Computed values

1. AgCrSe2 (space group R3m), spins alternating (0001) planes: DFT-LDA calculated E_gap 0.5 eV; vs expt.: AgCrSe2 (ordered layered phase, R3m): band gap 0.5 eV (single crystal, optical conductivity from reflectivity)
2. TaNbSe5 (space group P2/m): GGA-PBEsol calculated E_gap 0.2 eV
3. SbI3 (space group R-3), on the lattice of AsI3: HSE06@PBE calculated E_gap 2.6 eV; vs expt.: unstrained SbI3 (R-3): band gap 2.1 eV (single crystal, 295 K, optical absorption)
4. CuAu-ordered Ga₂AsSb (space group P-4m2, No. 115), under biaxial strain of -1.2% in the (001) plane: PBE0 calculated E_gap 1.2 eV; vs expt.: unstrained GaAs0.5Sb0.5 (alloy, F-43m): band gap 0.81 eV
5. WMo3SeTe7 (space group Pm), +1% uniaxial strain along [100]: GGA-PBEsol calculated E_gap 0.0 eV
6. InGa₂As₃ (space group P3m1, No. 156), under biaxial strain of -0.8% in the (10-10) plane: vdW-DF-C09 calculated E_gap 0.0 eV
7. WMoS₃Se (space group P3m1, No. 156), under biaxial strain of -2.25% in the (0001) plane: GW (G0W0@PBE) (remark: doubtful) calculated E_gap 2.1 eV
8. Ga5AlAs6 (space group Cm), +1% biaxial strain in the (001) plane, other dimensions held: r2SCAN meta-GGA calculated E_gap 0.9 eV
9. Ta₃VO₁₀ (space group Pm, No. 6), at 5 GPa: HSE06 hybrid DFT calculated E_gap 3.0 eV
10. NaAu3Se2 (space group P-3m1): HSE06@PBE calculated E_gap 1.3 eV
11. Ag2CuIn (space group P3m1), at 2.5 GPa: PBEsol+D3(BJ) calculated E_gap 0.0 eV
12. K3ScI6 (space group Fm-3m): HSE06 hybrid DFT calculated E_gap 3.6 eV
13. Sr₃ZrTiRuO₉ (space group P3m1, No. 156), under uniaxial strain of -0.8% in the [0001] direction: HSE06 hybrid DFT (remark: doubtful: the run may have ended in a false, metastable or unconverged electronic or spin state) calculated E_gap 0.0 eV
14. BP (space group P6₃/mmc, No. 194): HSE03 calculated E_gap 0.0 eV; vs expt.: BP (phase not stated): band gap 2.1 eV (approximate value)
15. GeBi₂S₂Te₂ (space group R-3m, No. 166): rev-vdW-DF2 (remark: doubtful: the gap is so narrow that the bands may be crossed or inverted) calculated E_gap 0.1 eV
16. SnPtSe₄ (space group P-3m1, No. 164): r2SCAN meta-GGA calculated E_gap 0.0 eV
17. IrCoNi₂Si₄ (space group Pm, No. 6): BLYP calculated E_gap 0.0 eV
18. In4BSc3N8 (space group P3m1): DFT-LDA calculated E_gap 0.6 eV
19. AuGaI₄ (space group C2/m, No. 12), at 3 GPa: HSE06+D3(BJ) calculated E_gap 0.8 eV
20. 2H-SnS2 (space group P-3m1), -2.4% biaxial strain in the (0001) plane: PBE+D3(BJ) calculated E_gap 1.3 eV; vs expt.: unstrained SnS2 (berndtite, P-3m1): band gap 2.1 eV
21. TiNiSi₂ (space group P4/mmm, No. 123), under uniaxial strain of +2% in the [001] direction: TPSS calculated E_gap 0.0 eV
22. Pb₃CdTe₄ (space group Imma, No. 74): B3LYP calculated E_gap 0.9 eV
23. Rb₂Cr₂O₇ (space group C2/c, No. 15), +3% [010] uniaxial strain, lateral dimensions fixed: DFT-LDA calculated E_gap 2.7 eV
24. cubic Na₃Sb: HSEsol calculated E_gap 1.1 eV; vs expt.: Na3Sb (hexagonal, P63/mmc): band gap 1.1 eV (n-type photocathode)
25. NaSbO₃ (space group R3c, No. 161): GGA-PBEsol calculated E_gap 1.0 eV; vs expt.: NaSbO3 (ilmenite, R-3): band gap 3.6 eV
26. Sn₂S₃Te (space group C2, No. 5), at 1.5 GPa: B3PW91 calculated E_gap 2.4 eV
27. hexagonal CrSi₂, at 3 GPa: GW (G0W0@PBE) calculated E_gap 0.5 eV; vs expt.: CrSi2 (C40 hexagonal, P6222) at ambient pressure: band gap 0.35 eV (indirect)
28. Sr2SnZrO6 (space group I4/m): LDA (VWN) calculated E_gap 4.0 eV
29. Nb₂TiVSi₄ (space group Pmm2, No. 25), under uniaxial strain of +2.4% in the [100] direction: GGA-PBE calculated E_gap 0.0 eV
30. SiGe₃N₄O₂ (space group P1, No. 1), under uniaxial strain of -0.8% in the [010] direction: PBE0@PBE calculated E_gap 5.4 eV
31. Ni₂CuSn (space group Fm-3m, No. 225), under uniaxial strain of -2.4% in the [111] direction: GGA-PBE calculated E_gap 0.0 eV
32. Li6SnWS8 (space group P-42m), on the lattice of Li6GeWS8: RPBE (remark: doubtful: the gap is so narrow that the bands may be crossed or inverted) calculated E_gap 0.0 eV